Mn2Ga2AlIn (Pmm2), Pmm2-type order, 0% pairs of dissimilar atoms
functional: PBEsol
DOS within ~0.4 eV of E_F: 0.579 states/eV per atom
degree of spin polarisation around E_F: -5.51 %
largest local magnetic moment (spin contribution): 1.606 Bohr magnetons
relative energy vs. Amm2 ordering: -5.048 meV atom⁻¹

hexagonal Laves phase Mn2Co3Ge, (11-20) biaxial strain, ε = -1%
functional: r2SCAN
DOS within ~0.4 eV of E_F: 0.591 states/eV per atom
degree of spin polarisation around E_F: -46.09 %
largest local magnetic moment (spin contribution): 3.873 Bohr magnetons
strain energy per atom: 2.396 meV atom⁻¹
mean biaxial stress (tension positive): -2.885 GPa

MgNi2Te3 (P6_322), biaxially strained by +1.6% in the (0001) plane, cell otherwise fixed
functional: r2SCAN
DOS within ~0.4 eV of E_F: 0.612 states/eV per atom
strain energy per atom: 5.814 meV atom⁻¹
mean biaxial stress (tension positive): 2.645 GPa

GeSi6C6Sn (R3m)
functional: LAK
DOS within ~0.4 eV of E_F: 0.089 states/eV per atom

Mn3Co4Al (Cmcm)
functional: PBEsol
DOS within ~0.4 eV of E_F: 0.668 states/eV per atom
degree of spin polarisation around E_F: 71.32 %
largest local magnetic moment (spin contribution): 2.721 Bohr magnetons
relative energy vs. I4/mmm ordering: -1.183 meV atom⁻¹

Y2ScZn6Al6 (Fmmm), +1.2% uniaxial strain along [001]
functional: r2SCAN
DOS within ~0.4 eV of E_F: 0.268 states/eV per atom
strain energy per atom: 1.205 meV atom⁻¹
longitudinal stress in uniaxial tension (+) or compression (−): 1.582 GPa

Sc2Co3Si (P6_3/mmc)
functional: PBEsol
DOS within ~0.4 eV of E_F: 0.948 states/eV per atom
isotropic shear modulus μ (Hill approximation): 86.96 GPa
Young's modulus E in the Hill approximation: 223.1 GPa
elastic tensor component C11: 316.4 GPa
elastic tensor component C12: 90.40 GPa
elastic tensor component C13: 107.8 GPa

La2AsSe (Pmmn)
functional: BEEF-vdW
DOS within ~0.4 eV of E_F: 0.538 states/eV per atom

Cs2NiRhS4 (P2/c), under uniaxial strain of -1% in the [010] direction
functional: r2SCAN
DOS within ~0.4 eV of E_F: 0.286 states/eV per atom
degree of spin polarisation around E_F: 92.44 %
largest local magnetic moment (spin contribution): 0.955 Bohr magnetons
strain energy per atom: 0.717 meV atom⁻¹
longitudinal stress in uniaxial tension (+) or compression (−): -0.963 GPa

W2MoCo2Ni7 (C2/m), (010) biaxial strain, ε = -1.5%
functional: HSE12s
DOS within ~0.4 eV of E_F: 0.635 states/eV per atom

Ag8In2SnPbSb4 (Cmmm)
functional: LDA
remark: doubtful
DOS within ~0.4 eV of E_F: 0.331 states/eV per atom

WV2CN2 (I4/mmm)
functional: rev-vdW-DF2
DOS within ~0.4 eV of E_F: 0.798 states/eV per atom

AgSbO (Pnma)
functional: r2SCAN
DOS within ~0.4 eV of E_F: 0.127 states/eV per atom
isotropic shear modulus μ (Hill approximation): 5.54 GPa
Young's modulus E in the Hill approximation: 16.05 GPa
ν_VRH: 0.448
longitudinal wave speed c_L in a polycrystal: 3.030 km/s
transverse wave speed c_T in a polycrystalline solid: 0.931 km/s

TaCoTe5 (Cmcm)
functional: LDA
DOS within ~0.4 eV of E_F: 0.646 states/eV per atom

V5B6 (Cmmm)
functional: r2SCAN
DOS within ~0.4 eV of E_F: 0.354 states/eV per atom

ScBi3Ru2O9 (C2/m)
functional: PBEsol
DOS within ~0.4 eV of E_F: 0.441 states/eV per atom
degree of spin polarisation around E_F: -29.81 %
largest local magnetic moment (spin contribution): 0.623 Bohr magnetons

TaWO5 (C2/c)
functional: HSE06
DOS within ~0.4 eV of E_F: 0.281 states/eV per atom

Ge5Te6 (R-3m), -1% biaxial strain in the (0001) plane
functional: rev-vdW-DF2
DOS within ~0.4 eV of E_F: 0.501 states/eV per atom
strain energy per atom: 1.015 meV atom⁻¹
mean biaxial stress (tension positive): -0.731 GPa

Bi4GeSe3 (P2/c)
functional: PBEsol
DOS within ~0.4 eV of E_F: 0.455 states/eV per atom

Lu2Co3NiSi4 (Ibam), Ibam-type order, 25% pairs of dissimilar atoms
functional: HISS
DOS within ~0.4 eV of E_F: 0.257 states/eV per atom

Sc2HfZr2Co2 (P1), under uniaxial strain of -1% in the [100] direction
functional: HSE06
DOS within ~0.4 eV of E_F: 0.825 states/eV per atom

IrPtCo6Si4 (Pm), (001) biaxial strain, ε = -0.5%
functional: PBEsol
DOS within ~0.4 eV of E_F: 0.840 states/eV per atom
degree of spin polarisation around E_F: -11.45 %
largest local magnetic moment (spin contribution): 0.616 Bohr magnetons
strain energy per atom: 0.552 meV atom⁻¹
mean biaxial stress (tension positive): -1.624 GPa

Mn2IrCo2CuAl2 (P-4m2), P-4m2-type order, 67% pairs of dissimilar atoms
functional: PBEsol
DOS within ~0.4 eV of E_F: 0.602 states/eV per atom
degree of spin polarisation around E_F: 27.55 %
largest local magnetic moment (spin contribution): 3.022 Bohr magnetons
energy relative to the P-4m2 ordering with 100% unlike pairs: 5.178 meV atom⁻¹

VFe5S8 (Pm), (001) biaxial strain, ε = -2.4%
functional: vdW-DF2
DOS within ~0.4 eV of E_F: 0.733 states/eV per atom

UPd2Si2 (I4/mmm)
functional: r2SCAN
DOS within ~0.4 eV of E_F: 0.916 states/eV per atom
largest local magnetic moment (spin contribution): 2.436 Bohr magnetons
observed: ordered moment 1.96 μB (powder, for U, 4.2 K, neutron diffraction)

Ce3Pt4Ge2Si2 (Immm), at 3 GPa
functional: HSE06
remark: doubtful: the cells may be in different spin or electronic states, so their differences needn't come from the stated change
DOS within ~0.4 eV of E_F: 0.469 states/eV per atom
degree of spin polarisation around E_F: 1.04 %

WTa3Te8 (P-6m2)
functional: SCAN
DOS within ~0.4 eV of E_F: 0.541 states/eV per atom

Co2AgS4 (Fd-3m), under 7.5 GPa pressure
functional: MS1
DOS within ~0.4 eV of E_F: 0.387 states/eV per atom

CsUCuSe3 (Cmcm)
functional: LDA
DOS within ~0.4 eV of E_F: 1.082 states/eV per atom
degree of spin polarisation around E_F: 96.81 %
largest local magnetic moment (spin contribution): 1.826 Bohr magnetons

TaPt3Se8 (C2/m), at 6 GPa
functional: rVV10
DOS within ~0.4 eV of E_F: 0.368 states/eV per atom

IrAlO4 (I4_1md), under uniaxial strain of +2% in the [110] direction
functional: optB88-vdW
DOS within ~0.4 eV of E_F: 0.332 states/eV per atom

KUCuS3 (Cmcm), under uniaxial strain of +0.5% in the [001] direction
functional: BEEF-vdW
DOS within ~0.4 eV of E_F: 0.642 states/eV per atom
degree of spin polarisation around E_F: 99.61 %
largest local magnetic moment (spin contribution): 2.058 Bohr magnetons